First-principles data

Within HSE06 hybrid DFT, Ru5Ni in P-6m2 is found to have a volume of 13 Å³ per atom.
S2Se2TeZn5 in R3m, #160 was studied in DFT-LDA, where its volume equals 22 Å³ per atom.
Nb5Ni in Cmmm (at 10 GPa) was studied in GGA-PBEsol, where its volume equals 16 Å³ per atom. In experiments on Nb5Ni (Fd-3m) at ambient pressure, the volume is 16.44 Å³/atom (diffraction).
Within r2SCAN+SOC, chalcopyrite CuGaTe2 in I-42d is found to have a volume of 27 Å³ per atom.
Ca6OSi2 in Fm-3m, #225 was studied in HSE06 hybrid DFT, where its volume equals 24 Å³ per atom.
As3Cd2NSn2 in C2, #5 was studied in r2SCAN meta-GGA, where its volume equals 24 Å³ per atom.
Al3Cr in I4/mmm, #139 was studied in PET-OMat-S (machine-learned potential) (remark: not the ground state), where its volume equals 14 Å³ per atom.
Within r2SCAN meta-GGA, Cs2Hg3S8Zr2 in P-1, #2 is found to have a volume of 30 Å³ per atom.